Formula & Symmetry & Functional & Remark & ΔEf [eV per atom] & experiment \\
\hline
V2TiSiC4 & P3m1, no. 156 & PET-OMAD-S (machine-learned potential) & - & 0.01 & - \\
Rh3PtB4 & C222, no. 21 & r2SCAN+SOC & doubtful: it includes the strain energy of another functional's geometry & -0.01 & - \\
CaAgSeCl & R-3m, no. 166 & MACE-MPA-0+D3(BJ) (machine-learned potential) & - & -1.52 & - \\
Pd3FeZn2 & P4/mmm, no. 123 & PBEsol & - & -0.38 & - \\
Cd2MgSeTe2 & C2, no. 5 & optPBE-vdW & - & -0.56 & - \\
ScV2B6 & P6/mmm, no. 191 & optB88-vdW & - & -0.78 & - \\
C15 NdPt2 & - & MS-B86bl & - & -1.03 & formation enthalpy -293.8 kJ/mol (powder, direct synthesis calorimetry) \\
RbYRuH6 & F-43m, no. 216 & RPA@r2SCAN & - & -0.32 & - \\